[DFT-PBEsol] Sc3SiC in #221: total EPC strength λ = 0.219, electron mean free path at 300 K = 7.113 nm
[DFT-r2SCAN] NbAl2 in Pmmn: total EPC strength λ = 0.542, electron mean free path at 300 K = 6.076 nm
[DFT-r2SCAN] TaW2MoP4 in #38: total EPC strength λ = 0.306, electron mean free path at 300 K = 8.033 nm
[DFT-r2SCAN] Ti2GeSi3 in #25: total EPC strength λ = 0.575, electron mean free path at 300 K = 5.824 nm
[DFT-r2SCAN] ScIrCu6 in #225: total EPC strength λ = 0.323, electron mean free path at 300 K = 5.762 nm
[DFT-r2SCAN] Nb3In in Cmmm: total EPC strength λ = 0.836, electron mean free path at 300 K = 3.401 nm
[DFT-r2SCAN] LaCoAl in C2/m: total EPC strength λ = 0.501, electron mean free path at 300 K = 3.527 nm
[DFT-r2SCAN] TiCu2Ga in #216: total EPC strength λ = 0.416, electron mean free path at 300 K = 5.144 nm
[DFT-r2SCAN] ScHfTi2N4 in #10: total EPC strength λ = 0.604, electron mean free path at 300 K = 4.390 nm
[DFT-PBEsol] Si7C in Amm2, -3% biaxial strain in the (010) plane: total EPC strength λ = 0.286, electron mean free path at 300 K = 9.453 nm
[DFT-r2SCAN] Ti6ZnSn in #200, at the lattice parameters of Ti6ZnGa: total EPC strength λ = 0.567, electron mean free path at 300 K = 2.243 nm
[DFT-r2SCAN] CaYCuAg in F-43m, on the lattice of CaYAuAg: total EPC strength λ = 0.520, electron mean free path at 300 K = 5.584 nm
[DFT-PBEsol] YCoC2 in #38: total EPC strength λ = 0.252, electron mean free path at 300 K = 5.596 nm
[DFT-PBEsol] W3Ta in #223: total EPC strength λ = 0.594, electron mean free path at 300 K = 3.859 nm
[DFT-r2SCAN] BaSrMg4 in #44: total EPC strength λ = 0.393, electron mean free path at 300 K = 5.801 nm
[DFT-r2SCAN] Y6Al2O in #225: total EPC strength λ = 0.558, electron mean free path at 300 K = 3.250 nm
[DFT-PBEsol] LaZr3 in #25 (remark: doubtful): total EPC strength λ = 1.361, electron mean free path at 300 K = 1.364 nm
[DFT-r2SCAN] Ti4AlSn in #12: total EPC strength λ = 0.235, electron mean free path at 300 K = 6.330 nm
[DFT-r2SCAN] CaPd7 in #225: total EPC strength λ = 0.281, electron mean free path at 300 K = 7.578 nm
[DFT-r2SCAN] A15 Ta: total EPC strength λ = 0.393, electron mean free path at 300 K = 3.372 nm; vs observed: Ta (Im-3m): electron–phonon coupling constant 0.65 (empirical value)
[DFT-PBEsol] Rh2ZnGe in #225: total EPC strength λ = 0.267, electron mean free path at 300 K = 12.00 nm
[DFT-PBEsol] Si3C in Pmn21, -1.5% biaxial strain in the (100) plane, other dimensions held (remark: doubtful): total EPC strength λ = 0.328, electron mean free path at 300 K = 11.03 nm
[DFT-PBEsol] ZrTiHfN3 in #44, at the lattice parameters of ZrTiNbN3: total EPC strength λ = 0.707, electron mean free path at 300 K = 4.691 nm
[DFT-PBEsol] RuSi in Pnma: total EPC strength λ = 0.373, electron mean free path at 300 K = 4.203 nm
[DFT-PBEsol] NbO-type WN: total EPC strength λ = 0.494, electron mean free path at 300 K = 7.155 nm
[DFT-PBEsol] ScAuGe in #186, +0.5% strain applied along the [11-20] axis (remark: doubtful): total EPC strength λ = 0.257, electron mean free path at 300 K = 49.71 nm
[DFT-PBEsol] orthorhombic WP, -1% strain applied along the [100] axis: total EPC strength λ = 0.441, electron mean free path at 300 K = 4.774 nm; vs observed: unstrained WP (Pnma): electron–phonon coupling constant 0.453 (single crystal, by McMillan's formula, McMillan formula)
[DFT-PBEsol] AgAl4 in #12: total EPC strength λ = 0.450, electron mean free path at 300 K = 13.38 nm
[DFT-r2SCAN] LaAuZn2Ge in #44: total EPC strength λ = 0.437, electron mean free path at 300 K = 7.658 nm
[DFT-r2SCAN] La2CuSi in #38 (remark: doubtful): total EPC strength λ = 1.466, electron mean free path at 300 K = 1.136 nm
[DFT-r2SCAN] PdZn3 in Cmcm: total EPC strength λ = 0.476, electron mean free path at 300 K = 10.22 nm
[DFT-r2SCAN] Li2PtGa in #216: total EPC strength λ = 0.437, electron mean free path at 300 K = 10.60 nm